DFT results

Formula; Symmetry; System; Theory; Remark; Maximum zone-center phonon frequency (no LO-TO splitting) [cm-1]; measured
In₃GaAl₂N₆; P3m1; -2.4% biaxial strain parallel to (0001); PBEsol; without LO-TO splitting; 803; -
Zr₃MnO; Pm3̄m; -; CHGNet 0.3.0 (machine-learned potential); without LO-TO splitting; 486; -
SrCuP; P-6m2; -; PET-OMAD-S (machine-learned potential); without LO-TO splitting; 275; -
FrLi₃S₂; P3̄m1; -2% biaxial strain parallel to (101̄0); r²SCAN; without LO-TO splitting; 670; -
1T-VSe2; P-3m1; +1.6% biaxial strain in the (0001) plane, other dimensions held; HSE06+D3(BJ); without LO-TO splitting; 344; -
SrPtO₃; Imma; -; PBEsol; without LO-TO splitting; 616; -
B1 TiC; -; +2% axial strain in the [111] direction; PET-MAD-S 1.6 (machine-learned potential); without LO-TO splitting; 460; -
scheelite-type ZrSiO₄; -; +0.8% biaxial strain parallel to (001); r²SCAN; without LO-TO splitting; 875; unstrained ZrSiO4 (I41/a): highest zone-centre phonon = 887 cm⁻¹ (298 K, Raman)
Ni2AuCu; P4/mmm; -; PET-OMat-S (machine-learned potential); without LO-TO splitting; 240; -
TaPd; P4/nmm; -; optB88-vdW; without LO-TO splitting; 189; -
AgO; P4₂/mmc; -; BLYP; without LO-TO splitting; 416; -
high-temperature tetragonal NbPO₅; -; +1.6% (100) biaxial strain, out-of-plane dimension fixed; HSE06; without LO-TO splitting; 1169; -
delafossite YCuO₂; R3̄m; -1% axial strain in the [112̄0] direction; r2SCAN+D3(BJ); without LO-TO splitting; 688; -
HfV4W; F-43m; on the lattice of TiV4W; MACE-MPA-0 (machine-learned potential); without LO-TO splitting; 319; -
Ti₄TaMo₃Al₂; P4mm; -; PBEsol; without LO-TO splitting; 319; -
Sm2ZnGa; P4/mmm; -; PET-OMat-S (machine-learned potential); without LO-TO splitting; 126; -
hexagonal perovskite CsMgCl₃; -; -; vdW-DF3-opt1; without LO-TO splitting; 387; -
Fe₂Co; Fd3̄m; at the lattice parameters of Fe₂Pd; PBEsol; without LO-TO splitting; 422; -
MgSeO₄; I4̄; -; r²SCAN; without LO-TO splitting; 912; -
PdSi₂; I4/mcm; at the lattice parameters of CoSi₂; HSEsol; without LO-TO splitting; 568; -
ordered Sr₀.₈Ba₀.₂O; I4/mmm; -; PBEsol; without LO-TO splitting; 438; -
Pb₃HgS₂Se₂; R3m; -; SevenNet-0 (machine-learned potential); without LO-TO splitting; 214; -
SrO4I2; Ccce; -; rVV10; without LO-TO splitting; 675; -
Heusler TiCo₂Ge; -; +1% biaxial strain parallel to (110); PBEsol; without LO-TO splitting; 258; -
LaCuC₂; Amm2; -; PET-OMat-S (machine-learned potential); without LO-TO splitting; 1405; -
FeCoNi2; P4/mmm; -1% biaxial strain in the (001) plane; MACE-MPA-0 (machine-learned potential); without LO-TO splitting; 271; -
Au₃TaSeTe₃; R3m; -; PBEsol; without LO-TO splitting; 243; -
LiNi₂P₂; I4/mmm; +4.5% (001) biaxial strain, out-of-plane dimension fixed; r²SCAN; without LO-TO splitting; 390; -
Hg₂Zn₃SSe₄; R3m; -; PBEsol; without LO-TO splitting; 311; -
Rh; R3̄m; -; PBEsol; without LO-TO splitting; 236; -
Zn2STe; R3m; -; r²SCAN; without LO-TO splitting; 326; -
WPt₂Ni; I4/mmm; -; HSE06; without LO-TO splitting; 223; -